CdBeSSe (space group Pmn21) was studied in r2SCAN, where its mean electronic relative permittivity equals 5.625 and its long-wavelength refractive index (mean over directions) equals 2.372. Within r2SCAN+D3(BJ)-ATM, KRbH2I4 (space group I422) is found to have a mean electronic relative permittivity of 3.329, a long-wavelength refractive index (mean over directions) of 1.825 and a birefringence (extraordinary less ordinary index) of -0.260. AgInC4P2N2 (space group Cmm2) was studied in PBEsol, where its mean electronic relative permittivity equals 2.756 and its long-wavelength refractive index (mean over directions) equals 1.660. cubic KTaO3 (shear strain of +1.8% between the [001] and [110] directions) was studied in r2SCAN, where its mean electronic relative permittivity equals 4.911 and its long-wavelength refractive index (mean over directions) equals 2.216. In the lab, unstrained KTaO3 (Pm-3m) shows an electronic permittivity of 4.3 (single crystal, infrared reflectivity) and a refractive index of 2.2256 (single crystal, at 633 nm, refractive index at 1539 nm). RbLiZnO2 (space group I-4m2) was studied in r2SCAN, where its mean electronic relative permittivity equals 3.262, its long-wavelength refractive index (mean over directions) equals 1.806 and its birefringence (extraordinary less ordinary index) equals -0.086. CuAu-ordered CuAlS2 was studied in r2SCAN+D3(BJ)-ATM, where its mean electronic relative permittivity equals 5.945 and its long-wavelength refractive index (mean over directions) equals 2.438. When CuAlS2 (chalcopyrite, I-42d) is measured, the refractive index is 2.4. CsKRb2Br4F4 (space group Amm2) was studied in r2SCAN+D4, where its mean electronic relative permittivity equals 2.714 and its long-wavelength refractive index (mean over directions) equals 1.647. Within r2SCAN, Ga3BP3Sb (space group Amm2) (remark: doubtful) is found to have a mean electronic relative permittivity of 10.58 and a long-wavelength refractive index (mean over directions) of 3.253. Within GAM, B3P2Sb (space group Imm2) (remark: doubtful) is found to have a mean electronic relative permittivity of 9.955 and a long-wavelength refractive index (mean over directions) of 3.155. Mg4ZnS2Te2Se (space group Cm) was studied in PBEsol, where its mean electronic relative permittivity equals 5.450 and its long-wavelength refractive index (mean over directions) equals 2.335. LaLuY2O6 (space group Pm) was studied in GAM, where its mean electronic relative permittivity equals 4.412 and its long-wavelength refractive index (mean over directions) equals 2.100. InGaAl4P2As4 (space group Cm) (under biaxial strain of +3% in the (100) plane, other dimensions fixed) was studied in PBEsol (remark: doubtful), where its mean electronic relative permittivity equals 10.71 and its long-wavelength refractive index (mean over directions) equals 3.273. Rb3K3Hg3Te2Se (space group Imm2) was studied in r2SCAN+D4, where its mean electronic relative permittivity equals 5.666 and its long-wavelength refractive index (mean over directions) equals 2.380. Within SG4, FrGaO2 (space group I-42d) ((001) in-plane biaxial strain of -3.6%) is found to have a mean electronic relative permittivity of 3.844, a long-wavelength refractive index (mean over directions) of 1.960 and a birefringence (extraordinary less ordinary index) of 0.002. PbAlBHfSe6 (space group R3) was studied in r2SCAN, where its mean electronic relative permittivity equals 8.188 and its long-wavelength refractive index (mean over directions) equals 2.861. Rb2Li2Cd2Se3S (space group C2) was studied in r2SCAN, where its mean electronic relative permittivity equals 4.469 and its long-wavelength refractive index (mean over directions) equals 2.114. Hf2ZrGeO8 (space group I-4) was studied in r2SCAN+D3(BJ), where its mean electronic relative permittivity equals 4.604, its long-wavelength refractive index (mean over directions) equals 2.146 and its birefringence (extraordinary less ordinary index) equals -0.083. SnSe2 (space group I-42d) was studied in r2SCAN, where its mean electronic relative permittivity equals 6.268 and its long-wavelength refractive index (mean over directions) equals 2.503. When SnSe2 (P-3m1) is measured, the electronic permittivity is 9.4 (along c) and the refractive index is 3.26 (at 589 nm, middle principal value). CdHfF6 (space group Fm-3m) was studied in PBEsol, where its mean electronic relative permittivity equals 2.123, its long-wavelength refractive index (mean over directions) equals 1.457 and its birefringence (extraordinary less ordinary index) equals 0.000. HfZrSi2O8 (space group I-4m2) was studied in r2SCAN, where its mean electronic relative permittivity equals 3.792, its long-wavelength refractive index (mean over directions) equals 1.947 and its birefringence (extraordinary less ordinary index) equals 0.052. Within r2SCAN+D3(BJ), MgCuAgHfTe4 (space group I-4) is found to have a mean electronic relative permittivity of 8.020 and a long-wavelength refractive index (mean over directions) of 2.832. Within EV93, RbAcSe2 (space group P63/mmc) (in the unit cell of RbAcTe2) is found to have a mean electronic relative permittivity of 4.148, a long-wavelength refractive index (mean over directions) of 2.037 and a birefringence (extraordinary less ordinary index) of -0.238. LuSeF (space group P4/nmm) was studied in SOGGA (remark: doubtful), where its mean electronic relative permittivity equals 7.255 and its long-wavelength refractive index (mean over directions) equals 2.693. BaSrPt2O6 (space group Amm2) was studied in PBEsol (remark: doubtful), where its mean electronic relative permittivity equals 8.129 and its long-wavelength refractive index (mean over directions) equals 2.851. Within PBEsol, HgSb2Se2Cl2 (space group C2/m) (remark: doubtful) is found to have a mean electronic relative permittivity of 11.40 and a long-wavelength refractive index (mean over directions) of 3.377. Ba3SeTe2 (space group Immm) was studied in r2SCAN, where its mean electronic relative permittivity equals 5.153 and its long-wavelength refractive index (mean over directions) equals 2.270. Be3Zn2SeTe4 (space group R3m) (under uniaxial strain of -1.5% in the [11-20] direction) was studied in PBEsol (remark: doubtful), where its mean electronic relative permittivity equals 7.851 and its long-wavelength refractive index (mean over directions) equals 2.802. Fr2KYI6 (space group Fm-3m) was studied in r2SCAN, where its mean electronic relative permittivity equals 3.120, its long-wavelength refractive index (mean over directions) equals 1.766 and its birefringence (extraordinary less ordinary index) equals 0.000. RbNaH2 (space group Amm2) was studied in r2SCAN, where its mean electronic relative permittivity equals 2.799 and its long-wavelength refractive index (mean over directions) equals 1.673. CsHI2 (space group I4/mcm) was studied in EV93, where its mean electronic relative permittivity equals 3.068, its long-wavelength refractive index (mean over directions) equals 1.752 and its birefringence (extraordinary less ordinary index) equals -0.229. Within r2SCAN+D3(BJ), 15R-ZnS is found to have a mean electronic relative permittivity of 5.391, a long-wavelength refractive index (mean over directions) of 2.322 and a birefringence (extraordinary less ordinary index) of 0.019. In experiments on ZnS (phase not stated), the electronic permittivity is 5.2 and the refractive index is 2.36 (at 600 nm). In experiments on ZnS (wurtzite, P63mc), the size of the birefringence is 0.004 (single crystal, at 1400 nm). Within r2SCAN+D3(BJ)-ATM, Mg2Sn3O8 (space group C2/m) is found to have a mean electronic relative permittivity of 3.433 and a long-wavelength refractive index (mean over directions) of 1.853.